First-principles data

[PBEsol] rhombohedral Cd2Mg3STe4 (R3m): lowest zone-centre optic mode frequency (negative when imaginary) = 21.82 cm^-1
[Stillinger-Weber (force field)] Zn3Hg3Se2S4 (Cm): atomic volume = 23.5 Å³/atom
[r2SCAN+rVV10] cubic Co7Cu (Fm-3m): calculated band gap Eg = 0.00 eV
[HSE06] rhombohedral Pb3MgSe2Te2 (R3m), +2% biaxial strain in the (10-10) plane: atomic volume = 30.4 Å³/atom
[r2SCAN] rhombohedral In3Ga2P4Sb (R3m), +1.6% biaxial strain in the (0001) plane: E_strained − E_unstrained = 5.331 meV per atom, mean in-plane normal stress in the tension-positive convention = 2.062 GPa
[PBEsol] Ga2AlPAs2 (Cm): Hill shear modulus = 44.52 GPa, E_Hill = 111.5 GPa, ν_VRH = 0.252, empirical Vickers hardness estimate = 6.722 GPa, isotropic aggregate VP = 5.532 km/s
[LDA] tetragonal La2RhNiB2N2 (P-4m2): E_f = -1.24 eV per atom
[HSE06] ScNi4Pb (Cmmm): bulk modulus K = 141 GPa
[r2SCAN] monoclinic Ba2SrCaO4 (P2/m), +3.6% shear strain between [100] and [010]: static dielectric constant κ = 44.5
[HSE06] tetragonal Ge5SSe3Te (I4mm): me* = 0.21 m₀
[PBEsol] Mo2RhAl (P4/mmm): E_f = -0.25 eV per atom
[r2SCAN+D3(BJ)] hexagonal TeAsCl (P63mc) (remark: without LO-TO splitting): highest Γ-point phonon frequency = 263 cm^-1
[PET-OMat-S (machine-learned potential)] orthorhombic HfTiSi (Ima2): lowest zone-centre optic mode frequency (negative when imaginary) = 116.4 cm^-1
[HSE06] η-Mn3N2 (I4/mmm), -2.4% uniaxial strain along [001], other dimensions held: density of states within about 0.4 eV of the Fermi energy = 0.152 states/eV per atom, highest spin magnetic moment among all atomic sites = 3.873 μ_B, E_strained − E_unstrained = 7.567 meV per atom, σ (uniaxial, tension positive) = -9.121 GPa [experiment: unstrained Mn3N2 (I4/mmm): ordered moment 3.4 μB (for Mn, 11 K, neutron powder diffraction)]
[PBEsol] tetragonal Y2O2ClI (P4mm), on the lattice of La2O2ClI: calculated band gap Eg = 3.36 eV
[HSE06+D3(BJ)] trigonal SnPtS4 (P-3m1), +4.5% uniaxial strain along [1-100], other dimensions held: calculated minimum direct band gap = 2.065 eV
[r2SCAN] Y3As2Bi (P-3m1), +1.6% biaxial strain in the (0001) plane: density of states within about 0.2 eV of the Fermi energy = 0.139 states/eV per atom, E_strained − E_unstrained = 5.437 meV per atom, mean in-plane normal stress in the tension-positive convention = 1.975 GPa
[WC] tetragonal ordered MgS0.2Te0.8 (I-4m2): calculated band gap Eg = 2.09 eV
[r2SCAN] tetragonal Mg2ScAg (P4mm): ab-plane ρ × λ = 14.48 10⁻¹⁶ Ω m², (ρλ)_c = 13.85 10⁻¹⁶ Ω m²
[PBEsol] rhombohedral ordered Ge0.7Si0.3 (R3m): E_f = 0.01 eV per atom
[vdW-DF-cx] trigonal AlBNP (P3m1), at 15 GPa: calculated band gap Eg = 0.96 eV
[HSE06] Nb2W5 (R-3m), +0.5% biaxial strain in the (0001) plane (remark: doubtful: differences from other cells or methods may come from unequal k-meshes, smearings or other settings; without LO-TO splitting): highest Γ-point phonon frequency = 250 cm^-1
[PBEsol+D3] SrMgAu2Ge2 (P-3m1): density of states within about 0.2 eV of the Fermi energy = 0.356 states/eV per atom
[HSE06] tetragonal ordered Mg0.5Hg0.5Se (I-42d) (remark: without LO-TO splitting): highest Γ-point phonon frequency = 285 cm^-1
[LAK] tetragonal Co2HfGa (P4/mmm), -3% biaxial strain in the (001) plane: calculated band gap Eg = 0.00 eV
[revTPSS] fluorite-type AuIn2, +1.5% uniaxial strain along [110], other dimensions held: density of states within about 0.2 eV of the Fermi energy = 0.344 states/eV per atom, avg. Fermi velocity vF = 11.82 10⁵ m/s, E_strained − E_unstrained = 0.755 meV per atom, σ (uniaxial, tension positive) = 1.207 GPa
[PBEsol] HgGa4P4Se (R3m), +0.75% biaxial strain in the (0001) plane: calculated minimum direct band gap = 0.737 eV
[PBEsol] tetragonal NiCu2Pt (P4/mmm), on the lattice of NiCu2In: net magnetic moment μ = 0.06 μB per atom
[r2SCAN] CuGaSeS (Cc): crystal density = 5.034 g/cc, mean NN distance = 2.318 Å, lattice parameter a = 7.728 Å, b-axis lattice constant = 7.729 Å, c lattice constant = 6.615 Å, angle between the a and c axes of the conventional cell = 125.3 deg
[r2SCAN] Mg4RhAu (P4/mmm) (remark: without LO-TO splitting): highest Γ-point phonon frequency = 347 cm^-1
[SevenNet-0 (machine-learned potential)] orthorhombic V2Ni3Pd (Pmm2): bulk modulus K = 201 GPa
[PET-OMat-S (machine-learned potential)] rhombohedral Mg2Zn3SSe4 (R3m): atomic volume = 24.2 Å³/atom